compound  space group  system  method  calculated band gap [eV]  experiment
anatase TiO2  I41/amd  -0.75% uniaxial strain along [100]  hybrid DFT (HSE06)  3.67  unstrained TiO2 (anatase, I41/amd): band gap 3.26 eV (powder, 300 K, UV-VIS-NIR reflection spectroscopy)
Mn2SnSe4  No. 10  -  PBEsol+SOC  0.00  -
Hf2Ti2SSe7  No. 156  biaxial ε∥ = +2%, (0001) plane  optB86b-vdW  0.00  -
ZrS2  R-3m  -  HISS  2.04  ZrS2 (P-3m1): band gap 1.7 eV
La3Te2S  P-3m1  at 6 GPa  HISS  0.00  -
ordered NaCl0.5Br0.5  No. 123  -  hybrid DFT (HSE06)  5.82  -
CsRbV2N4  No. 216  -  DFT-PBEsol  0.58  -
Ta5Fe  No. 123  biaxial ε∥ = -2.4%, (100) plane  HSEsol  0.00  -